DFT results

Li₂InPb (Fm3̄m) by MACE-MPA-0 (machine-learned potential) -> frequency of the lowest Γ-point optical mode (negative values denote imaginary frequencies) 66.61 cm^-1
hcp La (P6₃/mmc), [112̄0] axis strained uniaxially by +2.4% by BLYP (remark: doubtful) -> elastic strain energy 2.455 meV atom⁻¹
FePt (R3̄m) by DFT (PBEsol) -> density of electronic states g(E) within roughly 0.2 eV on either side of the Fermi level 0.836 states/eV per atom, Fermi velocity averaged over the Fermi surface 4.118 10⁵ m/s, spin polarisation of the electronic states near the Fermi level -54.90 %, maximum atom-resolved spin moment 2.936 μB; vs experimental value: FePt (P4/mmm): ordered moment 2.8 μB (for Fe)
In₂SeS (P6̄m2), under biaxial strain of +2% in the (0001) plane by PET-MAD-S 1.6+D3(BJ) (machine-learned potential) (remark: without LO-TO splitting) -> maximum zone-center phonon frequency (no LO-TO splitting) 269 cm^-1
Pd2InAs (Pmn21) by DFT-LDA -> cell volume per atom 17.0 Å³ per atom
Cd₂SeTe (R3m) by HSE06@PBE -> calculated lowest direct bandgap 0.802 eV
orthorhombic NiGe (Pnma) by AM05 -> density of electronic states g(E) within roughly 0.2 eV on either side of the Fermi level 0.277 states/eV per atom
TaSnS₄, ultrathin sheet, uniaxial ΔL/L_0 = -0.75% along the in-plane direction orthogonal to a shortest lattice vector by DFT (PBEsol) -> density of electronic states g(E) within roughly 0.2 eV on either side of the Fermi level 0.421 states/eV per atom, elastic strain energy 0.556 meV atom⁻¹, in-plane uniaxial stress (+ tensile, − compressive) -0.571 N/m
NbWCo₄ (P6̄m2) by PET-OMat-S (machine-learned potential) (remark: without LO-TO splitting) -> maximum zone-center phonon frequency (no LO-TO splitting) 375 cm^-1
Nb₃Co₃SnGeSi₂ (Pm) by DFT (r2SCAN) -> density of electronic states g(E) within roughly 0.2 eV on either side of the Fermi level 0.774 states/eV per atom
WReSe₄ (P6̄m2) by DFT-LDA -> density of electronic states g(E) within roughly 0.2 eV on either side of the Fermi level 0.585 states/eV per atom, maximum atom-resolved spin moment 0.000 μB
Sr₄VNbO₈ (Cmmm) by DFT (r2SCAN) -> maximum atom-resolved spin moment 1.690 μB
SmV3Ni2 (P6/mmm) by DFT (PBE) -> cell volume per atom 15.9 Å³ per atom
ZrTiSi₂ (P2₁/m) by r²SCAN+rVV10 -> density of electronic states g(E) within roughly 0.2 eV on either side of the Fermi level 0.261 states/eV per atom
antiperovskite ErRh₃C by LDA+U -> cell volume per atom 13.6 Å³ per atom
TiNb₂CN₂ (I4mm) by PET-OMat-S (machine-learned potential) -> ΔH_f -1.06 eV per atom